1. InGa2Al2N5 in R3m: MACE-MPA-0+D3(BJ) (machine-learned potential) min. optical phonon freq. at Γ (imag. as negative) 72.39 cm^-1
2. magnesiochromite (magnesium chromite): PBEsol (remark: not the ground state) effective mass of electrons 1.00 m0
3. TiTaNbAl₉ in Fmm2, [001], [010] shear strain component = +4.5%: SevenNet-0 (machine-learned potential) strain energy Es 2.573 meV atom⁻¹, shear component of the stress tensor 1.196 GPa
4. W₃MoS₈ in P6̄m2, at a pressure of 4 GPa: PBEsol calculated electronic band gap 0.55 eV; vs lab value: Mo0.25W0.75S2 (alloy, P63/mmc): band gap = 2.27 eV (1 layer, 300 K, scanning tunnelling spectroscopy)
5. KTiS2 in R-3m, -3% biaxial strain in the (11-20) plane: PBE net magnetic moment μ 0.23 Bohr magnetons per atom
6. Pb₂HfNbO₆ in P4/mmm: SevenNet-0 (machine-learned potential) volume 14.2 Å³ per atom
7. BaTaO₃ in Pm3̄m, under biaxial strain of +2% in the (111) plane: r2SCAN calculated electronic band gap 0.00 eV
8. In₂S₂Se in Cc, under biaxial strain of -1.5% in the (001) plane: PBEsol lattice parameter a 11.36 angstrom, length of lattice vector b 6.591 angstrom, unit-cell parameter c 7.082 angstrom, density 5.463 g cm⁻³, average nearest-neighbor distance ⟨dNN⟩ 2.552 angstrom, distance from sulfur to the closest atom in its first coordination shell 2.524 angstrom
9. In₃AlSb₃As in Pm: PBE density 5.118 g cm⁻³, average nearest-neighbor distance ⟨dNN⟩ 2.720 angstrom, lattice parameter a 7.444 angstrom, length of lattice vector b 4.506 angstrom, unit-cell parameter c 7.849 angstrom, conventional unit cell angle β 90.27 °
10. glaserite K₃NaS₂O₈, under biaxial strain of +1.2% in the (101̄0) plane: PBEsol effective mass of electrons 0.51 m0
11. CrFeSe2 in P-4m2: rev-vdW-DF2 net magnetic moment μ 0.64 Bohr magnetons per atom
12. Sr₂MnO₃Cl in P4/nmm, nonmagnetic calculation: LDA calculated electronic band gap 0.00 eV
13. Ta2W3Ge2Si8 in Fmm2, +1% biaxial strain in the (001) plane: MACE-MPA-0 (machine-learned potential) volume 14.3 Å³ per atom
14. Sc₂V₂IrCu in P4/mmm: r2SCAN+rVV10 density of states N(E) averaged over approximately EF ± 0.2 eV 0.690 states/eV per atom
15. L11 CuPt in R-3m: PBE volume 14.0 Å³ per atom
16. wurtzite aluminium antimonide, under biaxial strain of +1% in the (112̄0) plane, other dimensions fixed: GLLB-SC effective mass of electrons 0.17 m0; vs lab value: unstrained AlSb (F-43m): electron mass = 0.29 m_e (conductivity, X minima)
17. CrMo₃N₂ in C2/m: PBEsol density of states N(E) averaged over approximately EF ± 0.4 eV 0.658 states/eV per atom
18. BiSmCuO₄ in I4mm, +2.4% strain along the [100] axis, no transverse cell relaxation: PET-OMat-S (machine-learned potential) strain energy Es 5.316 meV atom⁻¹, stress along the uniaxial loading direction (positive for tension) 4.954 GPa
19. Heusler MnCo₂Si: SevenNet-l3i5 (machine-learned potential) (remark: without LO-TO splitting) top zone-centre optical mode 303 cm^-1
20. Ru₂Cu in I4/mcm: PBE density 10.92 g cm⁻³, average nearest-neighbor distance ⟨dNN⟩ 2.361 angstrom, lattice parameter a 6.002 angstrom, unit-cell parameter c 4.485 angstrom, average of the 5 shortest interatomic distances from the Ru site 2.538 angstrom
21. W₂S₃Se in P3m1, +2% [112̄0] uniaxial strain: LDA strain energy Es 4.937 meV atom⁻¹, stress along the uniaxial loading direction (positive for tension) 4.357 GPa
22. Na4Cr3Mn3O12 in F222: PBE+U largest atomic spin magnetic moment 3.730 μ_B
23. Ti₃SeS₂ in P6̄m2, +1% [0001] uniaxial strain: PBE (remark: doubtful) density of states N(E) averaged over approximately EF ± 0.2 eV 0.217 states/eV per atom
24. WReSe₄ in P6̄m2: PBE density of states N(E) averaged over approximately EF ± 0.2 eV 0.533 states/eV per atom, spin polarisation in the vicinity of the Fermi level 26.14 %, largest atomic spin magnetic moment 0.508 μ_B
25. aluminium monosulfide, 2D slab, with the lattice vectors of GaS: PBEsol calculated lowest direct bandgap 2.636 eV
26. ZrTiSn₂S₈, 2D slab, +3% in-plane biaxial strain: PBE ionization potential 6.68 eV
27. elpasolite Rb₂NaAlF₆ in Fm3̄m: TPSS calculated lowest direct bandgap 7.271 eV
28. CaZnO₂ in R3̄m: r2SCAN density 4.930 g cm⁻³, average nearest-neighbor distance ⟨dNN⟩ 2.246 angstrom, lattice parameter a 3.222 angstrom, unit-cell parameter c 30.90 angstrom, average of the 6 shortest interatomic distances from the Ca site 2.333 angstrom
29. TlBiMo₂O₆ in Pmm2, under biaxial strain of +3% in the (100) plane: rev-vdW-DF2 volume 13.6 Å³ per atom
30. RhCoAl2 in C2/m: PET-OMat-S (machine-learned potential) (remark: not the ground state) enthalpy of formation -0.49 eV per atom
31. SnSi₄Ge₅ in I4̄m2: r2SCAN min. optical phonon freq. at Γ (imag. as negative) 58.37 cm^-1
32. zinc-blende niobium mononitride: SevenNet-l3i5 (machine-learned potential) enthalpy of formation -0.69 eV per atom; vs lab value: NbN (phase not stated): formation enthalpy = -236.4 kJ/mol (298.15 K)